Computed values

PdNiTe4 (P2/m), +6.75% shear strain between [001] and [010] by r2SCAN+D3(BJ) (remark: without LO-TO splitting) → top zone-centre optical mode 215 cm⁻¹
SnHgCuAuS₄ (#82) by WC (remark: without LO-TO splitting) → top zone-centre optical mode 324 cm⁻¹
K₂TeBr₄I₂ (#12) by DFT (PBEsol) (remark: without LO-TO splitting) → top zone-centre optical mode 189 cm⁻¹
2H-vanadium(IV) telluride (#194) by rVV10 (remark: without LO-TO splitting) → top zone-centre optical mode 272 cm⁻¹
La₃SbTe₂ (#71) by r2SCAN meta-GGA (remark: without LO-TO splitting) → top zone-centre optical mode 149 cm⁻¹
Pb₂CsFrF₆ (#225) by DFT (PBEsol) (remark: without LO-TO splitting) → top zone-centre optical mode 418 cm⁻¹
RbHO (Cmc21) by r2SCAN meta-GGA (remark: without LO-TO splitting) → top zone-centre optical mode 3598 cm⁻¹
HfHgLaP₃ (#11) by r2SCAN meta-GGA (remark: without LO-TO splitting) → top zone-centre optical mode 359 cm⁻¹
NiSnF6 (R-3) by MACE-MPA-0 (machine-learned potential) (remark: without LO-TO splitting) → top zone-centre optical mode 594 cm⁻¹
V₄Ba₅O₁₅ (#164) by DFT (PBEsol) (remark: without LO-TO splitting) → top zone-centre optical mode 863 cm⁻¹
Hg₇S₅Se₂ (#160) by Stillinger-Weber (force field) (remark: without LO-TO splitting) → top zone-centre optical mode 345 cm⁻¹
ordered In₀.₄Al₀.₆P (#160) by PET-OMat-S (machine-learned potential) (remark: without LO-TO splitting) → top zone-centre optical mode 454 cm⁻¹
Al₆PAs₄Sb (#156), at the lattice parameters of Ga₆PAs₄Sb by r2SCAN meta-GGA (remark: without LO-TO splitting) → top zone-centre optical mode 440 cm⁻¹
MgS (magnesium monosulfide) (#186), relaxed from P63mc by DFT (PBEsol) (remark: without LO-TO splitting) → top zone-centre optical mode 410 cm⁻¹; vs observed: MgS (Fm-3m): highest zone-centre phonon = 240 cm⁻¹ (infrared spectroscopy)
TaNbW6 (Cmmm) by PET-OMat-S (machine-learned potential) (remark: without LO-TO splitting) → top zone-centre optical mode 254 cm⁻¹
SrNi (P63/mmc) by r2SCAN meta-GGA (remark: without LO-TO splitting) → top zone-centre optical mode 286 cm⁻¹
B2 NiMn (Pm-3m), -0.8% uniaxial strain along [110] by PET-OMat-S (machine-learned potential) (remark: without LO-TO splitting) → top zone-centre optical mode 245 cm⁻¹
Ga₂Au₂Ba (#139) by PET-OMat-S (machine-learned potential) (remark: without LO-TO splitting) → top zone-centre optical mode 147 cm⁻¹
Ag2ZnSnS4 (I-4) by r2SCAN meta-GGA (remark: without LO-TO splitting) → top zone-centre optical mode 340 cm⁻¹
Zn₂RuGe (#194) by HSE06 hybrid DFT (remark: without LO-TO splitting) → top zone-centre optical mode 309 cm⁻¹
LaAg4Zn2 (I4/mmm) by DFT (PBEsol) (remark: without LO-TO splitting) → top zone-centre optical mode 186 cm⁻¹
Ti₂N₂O (#139) by SevenNet-0+D3(BJ) (machine-learned potential) (remark: without LO-TO splitting) → top zone-centre optical mode 651 cm⁻¹
Ga₂GeSe (#122), under 4 GPa by DFT (PBEsol) (remark: without LO-TO splitting) → top zone-centre optical mode 309 cm⁻¹
ZnRuTi₂ (#123), under uniaxial strain of +2% in the [001] direction by r2SCAN meta-GGA (remark: without LO-TO splitting) → top zone-centre optical mode 306 cm⁻¹
Ta₂Hf₂CN₂ (#44) by HSE06 hybrid DFT (remark: without LO-TO splitting) → top zone-centre optical mode 652 cm⁻¹
In2AlP3 (P63mc) by r2SCAN meta-GGA (remark: without LO-TO splitting) → top zone-centre optical mode 451 cm⁻¹
InZn₃LaBa (#156) by HSE03 (remark: without LO-TO splitting) → top zone-centre optical mode 163 cm⁻¹
Cd₂CaCs₂S₄ (#12), under uniaxial strain of -2.4% in the [100] direction by DFT (PBEsol) (remark: without LO-TO splitting) → top zone-centre optical mode 297 cm⁻¹
AlGa₂BSb₄ (#156), biaxially strained by +2% in the (0001) plane by r2SCAN meta-GGA (remark: without LO-TO splitting) → top zone-centre optical mode 520 cm⁻¹
HgNa₃F₆ (#146) by PET-MAD-S 1.6 (machine-learned potential) (remark: without LO-TO splitting) → top zone-centre optical mode 434 cm⁻¹
ZnSiPBi (I212121) by DFT (PBEsol) (remark: without LO-TO splitting) → top zone-centre optical mode 402 cm⁻¹
SnCa₃F₂ (#63) by r2SCAN meta-GGA (remark: without LO-TO splitting) → top zone-centre optical mode 407 cm⁻¹